compound  space group  system  method  computed band gap [eV]  experiment
Al5IrNb2  C2/m  -  optB88-vdW  0.0  -
magnesium metasilicate post-perovskite  Cmcm  -  HSE06  7.1  MgSiO3 (enstatite, Pbca): band gap = 8.8 eV (300 K, normal-incidence specular reflectance)
carbon diselenide  R-3c  -  LDA  2.0  -
Mn2TiS6  C2/m  P = 2 GPa  LDA  0.0  -
Cr2Y2Si3  C2/m  -  HSE06  0.0  -
Sr3SiO  Imma  (100) in-plane biaxial strain of +1%  r²SCAN  0.4  Sr3SiO (Pnma): optical gap = 0.84 eV (from a Tauc plot for a direct gap, at room temperature, by diffuse reflectance, on a pressed powder)
Rh3Te2  R32  -  HSEsol  0.0  -
ZrMnY2S6  R3  collinear up-up-down state  PBEsol  0.9  -